DFT results

At the LDA level, cadmium chloride [R-3m] shows a bulk modulus of 25 GPa.
According to GGA-PBE, Ca3ZnO4 [Pm-3m] has a bulk modulus of 113 GPa.
In experiments on unstrained Si3N4 (phase not stated), the bulk modulus is 235 GPa (ceramic). According to PET-MAD-S 1.6+D3(BJ) (machine-learned potential), silicon nitride [Fd-3m] (at the lattice parameters of Ge3N4) has a bulk modulus of 136 GPa.
According to PET-MAD-S 1.6 (machine-learned potential), Al2PAs [P-4m2] has a bulk modulus of 73 GPa.
At the r²SCAN level, ScGa2N3 [P3m1] shows a bulk modulus of 171 GPa.
According to SevenNet-0 (machine-learned potential), Tl2FBr [P4/mmm] has a bulk modulus of 20 GPa.
At the SevenNet-l3i5 (machine-learned potential) level, LiSr3TaO6 [R-3c] shows a bulk modulus of 92 GPa.
According to MACE-MPA-0 (machine-learned potential), FeCo2Ni [P4/mmm] has a bulk modulus of 175 GPa.
According to EAM (force field), ZrTa [R-3m] has a bulk modulus of 111 GPa.
At the MACE-MPA-0 (machine-learned potential) level, Ca2LaRuO6 [R-3] (remark: not the ground state) shows a bulk modulus of 118 GPa.
Experimentally, GeO2 (P42/mnm) has a bulk modulus of 247 GPa (powder, diamond-anvil X-ray diffraction). At the LDA level, pyrite-type germania shows a bulk modulus of 266 GPa.
According to rev-vdW-DF2, CdSn2Se2Te [C2/c] (C2 chemical order, 56% hetero-pairs) has a bulk modulus of 41 GPa.
According to MACE-MPA-0 (machine-learned potential), RbV2O5 [Pmmn] has a bulk modulus of 41 GPa.
At the PET-OMat-S+D3(BJ) (machine-learned potential) level, Li2ZrSO6 [R3] shows a bulk modulus of 154 GPa.
According to r²SCAN, Ga5BAs6 [P3m1] has a bulk modulus of 78 GPa.
According to MACE-MPA-0 (machine-learned potential), CsAu3Se2 [P-3m1] has a bulk modulus of 7 GPa.
At the PET-OMat-S (machine-learned potential) level, PbSiGe2 [Pm] (P1 chemical order, 67% hetero-pairs) shows a bulk modulus of 48 GPa.
At the PBE+D3(BJ) level, Sb2SSeTe [R3m] shows a bulk modulus of 41 GPa.
When AgBr (Fm-3m) is measured, the bulk modulus is 40.8 GPa (single crystal, 298 K, from single-crystal elastic constants). According to r²SCAN, rock-salt silver bromide has a bulk modulus of 46 GPa.
As measured, NaNbO3 (Pbcm) has a bulk modulus of 157.5 GPa (298 K). At the GGA-PBE level, N-phase sodium niobate shows a bulk modulus of 101 GPa.
As measured, ZnSiO3 (R-3) has a bulk modulus of 216 GPa (powder, static compression to 12 GPa). At the MACE-MPA-0 (machine-learned potential) level, ilmenite-type zinc metasilicate [R-3] shows a bulk modulus of 171 GPa.
At the GGA-PBE level, ordered In0.75Ga0.25Sb [P-43m] shows a bulk modulus of 38 GPa.
At the PET-MAD-S 1.6+D3(BJ) (machine-learned potential) level, Y3Sc2InN6 [Pm] shows a bulk modulus of 168 GPa.
Measurements on SnO2 (P42/mnm) find a bulk modulus of 203 GPa (polycrystal, ultrasonic). According to GGA-PBE, SnO2 [P3221] has a bulk modulus of 16 GPa.
At the PET-OMat-S+D3(BJ) (machine-learned potential) level, Ga3P2As [Imm2] shows a bulk modulus of 76 GPa.
At the PET-OMat-S (machine-learned potential) level, Ti2Ta2Ru5Ni [P4mm] shows a bulk modulus of 217 GPa.
According to GGA-PBEsol, InAlP2 [P-4m2] has a bulk modulus of 76 GPa.
At the PET-OMAD-S (machine-learned potential) level, ordered In0.75Al0.25N [P3m1] shows a bulk modulus of 143 GPa.
According to optB88-vdW, BiSbTe3 [P21/m] has a bulk modulus of 29 GPa.
In the lab, Te (P3121) shows a bulk modulus of 23 GPa (298 K). According to GGA-PBEsol, trigonal tellurium [P3_121] has a bulk modulus of 37 GPa.
According to LDA, NaYF4 [R-3m] has a bulk modulus of 66 GPa.
At the MACE-MPA-0 (machine-learned potential) level, CoPt2Ni [Pmmm] shows a bulk modulus of 230 GPa.